DFT results

* LaO(IO3) in Pca21: r2SCAN+D4 (remark: without LO-TO splitting) top zone-centre optical mode 807 cm-1
* monoclinic O$_{12}$Rb$_{4}$SbTa$_{3}$ in Pm: r²SCAN (remark: without LO-TO splitting) top zone-centre optical mode 875 cm-1
* Li2O2 in Pnma: r²SCAN (remark: without LO-TO splitting) top zone-centre optical mode 873 cm-1; vs expt.: Li2O2 (P63/mmc): highest zone-centre phonon 790 cm⁻¹ (powder, Raman)
* monoclinic BaGeP$_{2}$Se$_{6}$ in P2$_{1}$: r2SCAN+rVV10 (remark: without LO-TO splitting) top zone-centre optical mode 482 cm-1
* rhombohedral Na$_{4}$P$_{2}$Zn in R$\bar{3}$m: r2SCAN+rVV10 (remark: without LO-TO splitting) top zone-centre optical mode 431 cm-1
* orthorhombic bismuth triborate in Pca2$_{1}$: r²SCAN (remark: without LO-TO splitting) top zone-centre optical mode 1328 cm-1; vs expt.: BiB3O6 (C2): highest zone-centre phonon 1484 cm⁻¹ (single crystal, 300 K, polarized infrared reflectivity)
* KSnSb in P63mc: r2SCAN+rVV10 (remark: without LO-TO splitting) top zone-centre optical mode 182 cm-1
* orthorhombic InO$_{14}$P$_{4}$Sb in Pna2$_{1}$: r2SCAN+rVV10 (remark: without LO-TO splitting) top zone-centre optical mode 1299 cm-1
* rhombohedral strontium azide in R$\bar{3}$m: r²SCAN (remark: without LO-TO splitting) top zone-centre optical mode 2208 cm-1
* RaCa2F6 in Immm: HSE06 (remark: without LO-TO splitting) top zone-centre optical mode 369 cm-1
* CdTe in P6422: r2SCAN+rVV10 (remark: without LO-TO splitting) top zone-centre optical mode 167 cm-1; vs expt.: CdTe (F-43m): highest zone-centre phonon 141 cm⁻¹ (Raman scattering)
* tetragonal AgInTe$_{4}$Zn$_{2}$ in I$\bar{4}$2m: r2SCAN+rVV10 (remark: without LO-TO splitting) top zone-centre optical mode 181 cm-1
* MgB2O4 in Pbcn: HSE06 (remark: without LO-TO splitting) top zone-centre optical mode 1607 cm-1
* CsNaAc2O4 in P3m1: r²SCAN (remark: without LO-TO splitting) top zone-centre optical mode 410 cm-1
* AlTaO4 in P3121: r2SCAN+rVV10 (remark: without LO-TO splitting) top zone-centre optical mode 1025 cm-1
* monoclinic IO$_{5}$Pa in P2$_{1}$: r²SCAN (remark: without LO-TO splitting) top zone-centre optical mode 766 cm-1
* rhombohedral N$_{2}$NaTa in R$\bar{3}$m: r2SCAN+rVV10 (remark: without LO-TO splitting) top zone-centre optical mode 683 cm-1
* RbBiCl2F2 in Cmcm: r2SCAN+rVV10 (remark: without LO-TO splitting) top zone-centre optical mode 430 cm-1
* triclinic C$_{2}$N$_{3}$Zn in P$\bar{1}$: r2SCAN+rVV10 (remark: without LO-TO splitting) top zone-centre optical mode 2307 cm-1
* trigonal La$_{4}$O$_{5}$Te in P$\bar{3}$m1: HSE06 (remark: without LO-TO splitting) top zone-centre optical mode 528 cm-1
* rhombohedral IKO$_{6}$Sr$_{2}$ in R$\bar{3}$: r2SCAN+rVV10 (remark: without LO-TO splitting) top zone-centre optical mode 722 cm-1
* tetragonal lithium calcium silicate in I$\bar{4}$2m: r²SCAN (remark: without LO-TO splitting) top zone-centre optical mode 889 cm-1
* rhombohedral O$_{2}$PbSr in R$\bar{3}$m: r²SCAN (remark: without LO-TO splitting) top zone-centre optical mode 412 cm-1
* PbDy2Si2S8 in C2/c: r²SCAN (remark: without LO-TO splitting) top zone-centre optical mode 555 cm-1